DFT results

Q: What does vdW-DF-cx give for LiAlI4 (I-4)?
A: The volume per atom is 37.9 Å^3/atom.

Q: What does r²SCAN give for rhombohedral GaGePb (R-3m, rhombohedral)?
A: The volume per atom is 28.0 Å^3/atom.

Task: estimate the vdW-DF2 result for orthorhombic Nb$_{4}$Ni (Fmmm, orthorhombic).
Answer: volume per atom 17.7 Å^3/atom

Q: What does HSE give for monoclinic Na$_{2}$HgSiSeTe$_{3}$ (Cm, monoclinic)?
A: The volume per atom is 31.3 Å^3/atom.

Task: estimate the GGA-PBEsol result for rhombohedral BaRhCu$_{2}$ (R3m, rhombohedral).
Answer: volume per atom 21.1 Å^3/atom

Task: estimate the r²SCAN result for rhombohedral PtMn (R-3m, rhombohedral) (remark: not the ground state; doubtful).
Answer: volume per atom 13.1 Å^3/atom
In the lab, PtMn (P4/mmm) shows a volume of 14.66 Å³/atom (diffraction).

Task: estimate the GGA-PBEsol result for orthorhombic La$_{2}$GaSn (Amm2, orthorhombic).
Answer: volume per atom 29.0 Å^3/atom

Q: What does SCAN give for LiTaSe2 (P-6m2)?
A: The volume per atom is 18.4 Å^3/atom.

Task: estimate the r²SCAN result for pyrite-type SiN$_{2}$.
Answer: volume per atom 7.3 Å^3/atom

Q: What does SevenNet-0 (machine-learned potential) give for hexagonal KYO$_{2}$ (P6$_{3}$/mmc, hexagonal)?
A: The volume per atom is 16.6 Å^3/atom.

Task: estimate the DFT-LDA result for rock-salt AlN ((110) biaxial strain, ε = -1%).
Answer: volume per atom 8.0 Å^3/atom
When unstrained AlN (P63mc) is measured, the volume is 10.43 Å³/atom (diffraction).

Q: What does GGA-PBEsol give for SnGeSe4 (P-42c)?
A: The volume per atom is 28.2 Å^3/atom.